Calculated properties

According to LDA, a Va_Zn× center (site 3 of 3) in CdZn₃S₃Se (Pmm2) (simulation box of 32 atoms) (remark: doubtful: the moment doesn't fit the electron count, so bands are partly filled on this k-mesh) has a calculated widest gap near the Fermi level of 1.299 eV and a calculated gap between filled and empty levels of 0.000 eV.
According to r2SCAN+D3(BJ), a F_O center (site 1 of 4) in LaLuNb₂O₈ (P2) (1 out of 16) (remark: doubtful: the cells may differ in a second way, such as a distortion that only some of them made, so their differences needn't come from the stated change) has a calculated widest gap near the Fermi level of 3.153 eV and a calculated gap between filled and empty levels of 0.190 eV.
According to HSE06, a neutral Sr vacancy in Sr2NH (R-3m) (28-atom cell) has a calculated widest gap near the Fermi level of 1.415 eV, a calculated gap between filled and empty levels of 0.922 eV, a net spin moment of the cell of 2 μB and a largest spin moment on one atom of 0.623 μB.
According to HSE06, Cs₃Li₃As₂ (R3̄m) has a calculated widest gap near the Fermi level of 1.806 eV and a calculated gap between filled and empty levels of 1.806 eV.
According to r2SCANh, a Fe_Mn center in Sr₂MnS₂F₂ (P4̄m2) (1 out of 4) (remark: doubtful) has a calculated widest gap near the Fermi level of 2.039 eV.
At the PBEsol level, Sc₂Ga₂AlN₅ (R3m) shows a calculated widest gap near the Fermi level of 1.319 eV and a calculated gap between filled and empty levels of 1.319 eV.
According to HSE06, a Cd_Bi center (site 1 of 3) in pavonite (AgBi₃S₅) (1 out of 18) (remark: doubtful: the k-mesh, or the interpolation on it, may be too coarse) has a calculated widest gap near the Fermi level of 1.158 eV. Experiment gives undoped AgBi3S5 (C2/m) a band gap of 0.6 eV (polycrystal, 295 K, diffuse reflectance absorption edge).
At the HSE06+D3(BJ) level, an I_S center (site 4 of 4) in BiS₂ (C2/m) (1 out of 24) shows a calculated widest gap near the Fermi level of 1.346 eV, a calculated gap between filled and empty levels of 1.346 eV, a net spin moment of the cell of 1 μB and a largest spin moment on one atom of 0.380 μB. As measured, undoped BiS2 (C2/m) has an optical gap of 1.1 eV (at an unstated temperature, by UV-Vis-NIR spectroscopy).
According to DSH, GaS (R-3m) has a calculated widest gap near the Fermi level of 2.802 eV and a calculated gap between filled and empty levels of 2.802 eV. Experimentally, GaS (3-layer polytype, R-3m) has a band gap of 2.55 eV (film, room-temperature photoluminescence).
According to SCAN0, Mg₂AuGaSe₄ (I4̄2m) has a calculated widest gap near the Fermi level of 2.671 eV and a calculated gap between filled and empty levels of 2.671 eV.
According to HSE06, a sheet of In3GaSe3S has a calculated widest gap near the Fermi level of 2.346 eV and a calculated gap between filled and empty levels of 2.346 eV.
At the PBE0 level, a Cu_Sn center in LN-type ZnSnO₃ (1 out of 8) (remark: doubtful) shows a calculated widest gap near the Fermi level of 2.096 eV. Measurements on undoped ZnSnO3 (R3c) find a band gap of 3.4 eV.